Simulation summary

| Crystal | Symmetry | Case | Functional | Remark | Result | measured |
|---|---|---|---|---|---|---|
| WTiO4 | Pmmm | +3% biaxial strain in the (100) plane, other dimensions held | DFT-r2SCAN | doubtful | total energy per atom referenced to zero strain 32.15 meV atom⁻¹ | - |
| ZrTaW2Mo4 | R-3m | - | EAM (force field) | - | frequency of the lowest Γ-point optical mode (negative values denote imaginary frequencies) 111.3 cm-1 | - |
| In3PAs2 | Imm2 | - | GFN1-xTB (tight binding) | - | Voigt–Reuss–Hill shear modulus 17.44 GPa; VRH Young's modulus 47.51 GPa; Poisson's ratio from the Hill-averaged bulk and shear moduli 0.362; empirical Vickers hardness estimate 2.634 GPa; longitudinal sound speed in the polycrystalline material 3.908 km s⁻¹; aggregate shear-wave velocity VS 1.817 km s⁻¹ | - |
| AlYPAs | R3m, rhombohedral | - | GW (G0W0@PBE) | - | calculated bandgap 2.00 eV | - |
| Pb2CdMgO4 | Pm, monoclinic | - | WC | - | volume per atom 18.0 Å^3/atom | - |
| LiF | Fm-3m, cubic | - | DFT-PBEsol | - | mass density 2.686 g/cm3; average nearest-neighbor distance 2.001 Å; unit-cell edge length a 4.003 Å; mean bond length between the F site and its 6 nearest neighbours 2.001 Å | density = 2.635 g/cm³ (cubic, 293 K), a = 4.03 Å (298 K, x-ray diffraction) |
| Al3NiLa | I4mm, tetragonal | - | PET-OMat-S (machine-learned potential) | - | elastic stiffness coefficient c44 50.97 GPa; Poisson's ratio from the Hill-averaged bulk and shear moduli 0.273; longitudinal sound speed in the polycrystalline material 5.418 km s⁻¹; aggregate shear-wave velocity VS 3.028 km s⁻¹; Debye temperature from elastic wave velocities 374.0 K | - |
| LiO4I | I4_1/a, tetragonal | - | GW (G0W0@PBE) | - | calculated lowest direct band-gap energy E_dir 4.950 eV | - |
| double perovskite WZnSr2O6 | P2_1/c, monoclinic | -1.5% uniaxial strain along [010] | optB88-vdW | - | harmonic average of the effective mass of holes over crystal directions 0.846 m0 | - |
| BiSbSe2Te | - | ultrathin sheet, +2% biaxial strain in its plane | GLLB-SC | - | calculated lowest direct band-gap energy E_dir 1.834 eV | - |
| Fe2Zr2AsI | R3m, rhombohedral | - | DFT-r2SCAN | doubtful | harmonic average of the effective mass of holes over crystal directions 1.171 m0 | - |
| h-BN | - | -2% uniaxial strain along [11-20] | GFN1-xTB (tight binding) | - | total energy per atom referenced to zero strain 9.193 meV atom⁻¹; uniaxial normal stress (compression negative) -16.18 GPa | - |
| Pt | Fm-3m | -1.5% biaxial strain in the (001) plane, other dimensions held | rev-vdW-DF2 | - | calculated bandgap 0.00 eV | unstrained Pt (Fm-3m): band gap = 0 eV (a metal, no gap) |
| ordered SnSe0.5S1.5 | - | ultrathin sheet, +0.75% biaxial strain in its plane | DFT-PBE | - | VBM depth below vacuum 6.58 eV | - |
| WNbAs2P2 | Cm, monoclinic | -3% uniaxial strain along [001] | DFT-PBEsol | - | near-Fermi-level density of states (DOS, window half-width ≈ 0.2 eV) 0.448 states/eV per atom; total energy per atom referenced to zero strain 10.08 meV atom⁻¹; uniaxial normal stress (compression negative) -6.548 GPa | - |
| CrLi2F6 | P4_2/mnm, tetragonal | -0.5% uniaxial strain along [001] | DFT-PBEsol | - | volume per atom 10.2 Å^3/atom | unstrained CrLi2F6 (P21/c): volume = 10.38 Å³/atom (diffraction) |
| GePb4C5 | R3m, rhombohedral | - | rev-vdW-DF2 | - | volume per atom 16.9 Å^3/atom | - |
| MoW2Si6 | C222, orthorhombic | +1% biaxial strain in the (010) plane | PET-MAD-S 1.6 (machine-learned potential) | - | total energy per atom referenced to zero strain 3.648 meV atom⁻¹; direction-averaged in-plane stress σip (positive for tension) 4.407 GPa | - |
| wurtzite MgTe | - | - | RPBE | - | volume per atom 35.5 Å^3/atom | volume = 33.00 Å³/atom (diffraction) |
| MgGeN2 | R3m, rhombohedral | - | PET-OMAD-S (machine-learned potential) | without LO-TO splitting | highest Γ-point phonon frequency 811 cm-1 | - |
| MoWP2I2 | Pmc2_1, orthorhombic | -1.5% biaxial strain in the (010) plane | r2SCAN+D3(BJ) | - | calculated bandgap 0.00 eV | - |
| GaAlN2 | P3m1 | - | GW (G0W0@LDA) | - | calculated bandgap 4.36 eV | - |
| AlCo3YSi | P6_3/mmc, hexagonal | - | DFT-PBEsol | doubtful | near-Fermi-level density of states (DOS, window half-width ≈ 0.4 eV) 0.815 states/eV per atom | - |
| Lu12Fe2Pb3 | I4/mmm | - | DFT-PBE | - | net magnetization 0.08 μB/atom | - |